DFT results

1. GaIn₂As₂Sb (Cm, #8), +0.8% biaxial strain in the (100) plane: PET-OMat-S (machine-learned potential) mean atomic volume 30 Å^3/atom
2. SnZrPb₂O₆ (Pmm2, #25), -0.75% uniaxial strain along [100]: SevenNet-0 (machine-learned potential) mean atomic volume 15 Å^3/atom
3. A15 Zr3Au (Pm-3n): DFT (PBEsol) mean atomic volume 20 Å^3/atom; vs measured: volume 20.64 Å³/atom (diffraction)
4. WHfSi₄ (Cmmm, #65): r2SCAN meta-GGA mean atomic volume 15 Å^3/atom
5. Ti₂N₂Se (Cmc2₁, #36): SevenNet-l3i5+D3(BJ) (machine-learned potential) mean atomic volume 17 Å^3/atom
6. Ba2LaTaO6 (C2/m): PET-OMAD-S (machine-learned potential) mean atomic volume 16 Å^3/atom
7. Ruddlesden-Popper Sr2TiO4 (I4/mmm): rigid-ion Morse (force field) mean atomic volume 14 Å^3/atom; vs measured: volume 13.58 Å³/atom (diffraction)
8. cubic antiperovskite Ca₃NAs: DFT-LDA mean atomic volume 20 Å^3/atom; vs measured: Ca3NAs (Pnma): volume 21.45 Å³/atom (diffraction)